Calculated properties

When CuHfInPd (F-43m) (+4.5% (110) biaxial strain, out-of-plane dimension fixed) is calculated with SevenNet-l3i5 (machine-learned potential), the strain energy is 54.40 meV per atom and the half-trace of the in-plane stress tensor (compression negative) is 10.11 GPa.
When Al3GaO4 (P1) is calculated with DFT-LDA, the theoretical E_gap is 2.38 eV.
We ran HSE on YLuO3 (Pnma) (+3% biaxial strain in the (001) plane) and found that its theoretical E_gap is 5.88 eV.
We ran r²SCAN on Cd₂MgO₃SZn (Pm) and found that its hole effective mass (harmonic mean over directions) is 0.523 m0, its maximum phonon frequency at Γ (simulation cell) is 534.2 cm^-1 and its formation energy referenced to the Pm phases of MgCd₂ZnO₄ and MgCd₂ZnS₄ is -0.233 meV per atom.
We ran r²SCAN on CaCuLaPd (Amm2) and found that its mean density of states in a window of roughly ±0.2 eV centred on E_F is 0.671 states/eV per atom and its average Fermi velocity is 3.997 10⁵ m/s.
When BC8 Si (P = 3 GPa) is calculated with PET-MAD-S 1.6 (machine-learned potential), the volume per atom is 17.8 Å³ per atom. Experiment gives Si (Ia-3) at ambient pressure a volume of 18.26 Å³/atom (diffraction).
When Ag₄GeO₆Si (Cm) is calculated with r²SCAN, the average distance from the O site to its first coordination shell is 1.987 Å.
When Ca₂Ni₃ (P-3m1) is calculated with OFR2, the mean density of states in a window of roughly ±0.2 eV centred on E_F is 0.844 states/eV per atom.
We ran PET-MAD-S 1.6 (machine-learned potential) on GeLa₂Li₂Mg₂Si₃ (C2) and found that its bulk elastic modulus is 60 GPa.
We ran MN15-L on AlBPSb (R3m) and found that its conduction-band effective mass is 0.32 m0.
We ran GGA-PBEsol on HfMoN2 (P-6) and found that its bulk resistivity at room temperature is 42.6 μΩ·cm.
When Ag₂Se₄SiZn (I-4) is calculated with r2SCAN+D3(BJ)-ATM, the formation energy is -0.46 eV/atom.